First-principles data

Ba2OPbSr in P4/mmm, #123 | PBE+D3(BJ) | E_form -1.5 eV atom⁻¹
CoIn2Na3O6 in C2/m, #12 | LDA | E_form -1.7 eV atom⁻¹
Sr2NbTiO6 in P4/mmm | GGA-PBEsol | E_form -3.1 eV atom⁻¹
NiPdSeTe in P3m1, #156 | PET-OMat-S (machine-learned potential) | E_form -0.3 eV atom⁻¹
GeSiTi2 in C2/m, #12 | optB86b-vdW (remark: doubtful: it includes the strain energy of another functional's geometry) | E_form -0.5 eV atom⁻¹
Al5Cu3Rh2 in Cm, #8 | GGA-PBE | E_form -0.5 eV atom⁻¹
AlAs2In2Sb in Imm2, #44 | WC (remark: doubtful: it includes the strain energy of another functional's geometry) | E_form -0.2 eV atom⁻¹
monoclinic Li2O4S | LDA (remark: doubtful: it includes the strain energy of another functional's geometry) | E_form -2.2 eV atom⁻¹; vs measured: formation enthalpy -1436.4 kJ/mol (298.15 K, solution calorimetry)
BaCd2Sb2 in P-3m1 | GGA-PBEsol | E_form -0.5 eV atom⁻¹
Ga2In3Se2Te3 in C2/m, #12 | MACE-MPA-0 (machine-learned potential) | E_form -0.3 eV atom⁻¹
Co2Al5 in P63/mmc | LDA (remark: doubtful: it includes the strain energy of another functional's geometry) | E_form -0.5 eV atom⁻¹; vs measured: formation enthalpy -294 kJ/mol, or -0.435 eV/atom (ε)
GeO2 in P1, #1 | rVV10 (remark: doubtful: it includes the strain energy of another functional's geometry) | E_form -1.5 eV atom⁻¹; vs measured: GeO2 (phase not stated): formation enthalpy -131.7 kcal/mol (298 K)
GaInN3Sc in Cm, #8 | GGA-PBEsol | E_form -0.8 eV atom⁻¹
Zr4C3N in R-3m | GGA-PBE | E_form -1.2 eV atom⁻¹
BaSSe in Cc, #9 | PET-MAD-S 1.6 (machine-learned potential) | E_form -1.7 eV atom⁻¹
Hf2Si in I4/mcm, #140 | SCAN (remark: doubtful: it includes the strain energy of another functional's geometry) | E_form -0.7 eV atom⁻¹; vs measured: formation enthalpy -190 kJ/mol (298 K)
Mg2Y4GeSb3 in Amm2 | PET-MAD-S 1.6 (machine-learned potential) | E_form -0.9 eV atom⁻¹
AgAuIn in F-43m, #216 | PBE+D4 (remark: doubtful: it includes the strain energy of another functional's geometry) | E_form 0.0 eV atom⁻¹
BrPPd in P2_12_12_1, #19 | GGA-PBEsol (remark: doubtful: it includes the strain energy of another functional's geometry) | E_form -0.2 eV atom⁻¹
Pd2AuSn2 in P3m1 | GGA-PBEsol | E_form -0.4 eV atom⁻¹
Cd3Pb3SSe2Te3 in Cm, #8 | RPBE | E_form -0.4 eV atom⁻¹
GaInS2 in R3m, #160 | PET-MAD-S 1.6 (machine-learned potential) (remark: doubtful: it includes the strain energy of another functional's geometry) | E_form -0.7 eV atom⁻¹
As2BaCdO7 in P-1, #2 | GGA-PBE (remark: doubtful: it includes the strain energy of another functional's geometry) | E_form -1.6 eV atom⁻¹
BiCu4P3S4 in Pm, #6 | GGA-PBE (remark: doubtful: it includes the strain energy of another functional's geometry) | E_form -0.2 eV atom⁻¹
HfO4Ti in Pmmm, #47 | GGA-PBE (remark: doubtful: it includes the strain energy of another functional's geometry) | E_form -3.2 eV atom⁻¹; vs measured: HfO4Ti (orthorhombic alpha-PbO2 type, disordered, Pbcn): formation enthalpy -2034 kJ/mol (powder, 298 K, oxide-melt solution calorimetry with tabulated oxide enthalpies)
S2Se2Tl3V in Fmm2, #42 | MACE-MPA-0 (machine-learned potential) | E_form -0.6 eV atom⁻¹
O2Si in Pna2_1, #33 | GGA-PBEsol | E_form -2.9 eV atom⁻¹; vs measured: O2Si (phase not stated): formation enthalpy -910.7 kJ/mol (298 K)
CdGa2S4 in Ama2, #40 | PET-MAD-S 1.6 (machine-learned potential) | E_form -0.8 eV atom⁻¹
Bi3Se4 in R-3m, #166, 2D sheet, 1-layer | LDA | E_form -0.3 eV atom⁻¹
Ge2O6Ti in C222, #21 | MS2 (remark: doubtful: it includes the strain energy of another functional's geometry) | E_form -2.0 eV atom⁻¹
HgSSeZn in R3m, #160 | MACE-MPA-0+D3(BJ) (machine-learned potential) | E_form -0.5 eV atom⁻¹
BaGe5 in Imma, #74 | WC (remark: doubtful: it includes the strain energy of another functional's geometry) | E_form -0.3 eV atom⁻¹